Computed values

EAM (force field) gives AgCu7 [P-6m2] (at 12 GPa) a V/N of 13 Å^3/atom. r²SCAN predicts that FeIn₄ [#229] (spiral order, spins rotating in 120° steps) has a net magnetization of 0.0 μB/atom. r²SCAN gives La3Au3AsP2H3 [R3] a formation enthalpy of -0.9 eV atom⁻¹. rev-vdW-DF2 gives alpha-As (P = 2 GPa) a density of states within about 0.2 eV of the Fermi energy of 0.059 states/eV per atom. rev-vdW-DF2 predicts that MoS₆SnZr [#8] has a V/N of 21 Å^3/atom. vdW-DF gives Al₁₂FeRu₃ [#38] (remark: doubtful: the gap is so narrow that the bands may be crossed or inverted) a calculated minimum vertical band gap of 0.769 eV. WC gives NbTa₃ [#63] (+3.38% [001]/[100] shear strain) a density of states within about 0.2 eV of the Fermi energy of 1.363 states/eV per atom. HSE06+D3 predicts that C14H12Br4 [P-1] (at 1.5 GPa) has an a-axis lattice constant of 6.456 Å, a lattice constant b of 6.925 Å, a length of lattice vector c of 8.619 Å, a mass per unit volume of 2.439 g/cc, an average nearest-neighbor distance of 1.262 Å and a minimum distance from H to its nearest neighbors of 1.083 Å. When C14H12Br4 (P-1) is measured, a = 6.614, b = 7.177, c = 8.776 Å (single crystal, 100 K, single-crystal X-ray diffraction, on the paper's own axes). PBEsol predicts that CdZrN2 [I41/amd] (remark: doubtful: two programs disagree under PBEsol) has a bulk modulus of 183 GPa. PET-OMAD-S (machine-learned potential) gives rocksalt CdO (+1.5% axial strain in the [001] direction) a minimum optical phonon frequency ω_min at the Γ point (imaginary modes negative) of 222.4 cm⁻¹. r²SCAN gives AlGaO₃ [#10] a V/N of 14 Å^3/atom. PET-OMAD-S (machine-learned potential) predicts that Au₂Cd₃Pt [#123] has a minimum optical phonon frequency ω_min at the Γ point (imaginary modes negative) of 43.72 cm⁻¹. mTASK predicts that Cd₃HgS₃Te [#160] has a directionally averaged hole effective mass (harmonic mean) of 0.277 m0. r²SCAN predicts that CuNbO₃ [#14] ((100) in-plane biaxial strain of +0.8%) has a calculated minimum vertical band gap of 0.864 eV. In experiments on unstrained CuNbO3 (C2/m), the smallest direct gap is 2.09 eV (powder, diffuse reflectance). HSE06 predicts that Ag₃InPd₃Sb [#44] has a density of states within about 0.2 eV of the Fermi energy of 0.288 states/eV per atom. r²SCAN predicts that AlMn₄Ti [#216] ((111) in-plane biaxial strain of -1.5%) has an a-axis lattice constant of 6.584 Å, a mass per unit volume of 6.860 g/cc, an average nearest-neighbor distance of 2.440 Å, a minimum distance from Mn to its nearest neighbors of 2.298 Å, a longest center-to-vertex distance in the Mn coordination polyhedron of 2.363 Å and a strain component in the direction normal to (111) of 1.502 %. r²SCAN+D3(BJ) predicts that C₄H₁₂CuN₂O₄ [#14] (P = 0.5 GPa) has a largest atomic spin magnetic moment of 0.648 Bohr magnetons. HSE06 gives SSe₂TeZn₄ [#25] (P = 1 GPa) a calculated minimum vertical band gap of 1.811 eV. rev-vdW-DF2 predicts that S₃Sn₂Te₃Zr [#156] has a formation enthalpy of -0.6 eV atom⁻¹. HSE06+D3(BJ) gives CdMgO₆Sn₄ [#6] ((001) in-plane biaxial strain of -2%) a calculated minimum vertical band gap of 1.813 eV. r²SCAN gives Ag₂CuNTe₄ [#82] an a-axis lattice constant of 6.317 Å, a length of lattice vector c of 10.17 Å, a mass per unit volume of 6.579 g/cc and an average nearest-neighbor distance of 2.414 Å. r²SCAN+rVV10 gives Sn2GeTe6 [P-3m1] a density of states within about 0.2 eV of the Fermi energy of 0.517 states/eV per atom. PET-MAD-S 1.6 (machine-learned potential) predicts that AsNNbTa [#8] has a V/N of 14 Å^3/atom. r²SCAN gives Cu₂P₄SiSn [#82] a formation enthalpy of -0.1 eV atom⁻¹. PBEsol+SOC predicts that In₂LaMgPd₄ [#166] has a density of states within about 0.2 eV of the Fermi energy of 0.475 states/eV per atom. optB88-vdW gives Al₂Ni₃Rh₃ [#47] a net magnetization of 0.1 μB/atom. r²SCAN predicts that IO₆PtRb [#162] has a mass per unit volume of 5.301 g/cc, an average nearest-neighbor distance of 2.093 Å, an a-axis lattice constant of 5.417 Å and a length of lattice vector c of 12.41 Å. r²SCAN gives Ga₄Mn [#229] (+2% biaxial strain parallel to (110), zero out-of-plane strain) (remark: not the ground state) a net magnetization of 0.2 μB/atom. HSE06 gives cinnabar-type HgSe (P = 1 GPa) a calculated minimum vertical band gap of 1.359 eV. Experimentally, HgSe (F-43m) at ambient pressure has a band gap of 0.0 eV (zero-gap material). PBEsol gives Pb₂SSn₄Te₅ [#156] a formation enthalpy of -0.3 eV atom⁻¹. r²SCAN predicts that MgN₂Ti [#166] has a Debye characteristic temperature from elastic data of 970.4 K. r²SCAN predicts that Cl₂CsHgNO₃ [#194] (+1% biaxial strain parallel to (101̄0), zero out-of-plane strain) has an average nearest-neighbor distance of 1.935 Å, a minimum distance from Cl to its nearest neighbors of 2.315 Å and a longest center-to-vertex distance in the Cl coordination polyhedron of 2.315 Å.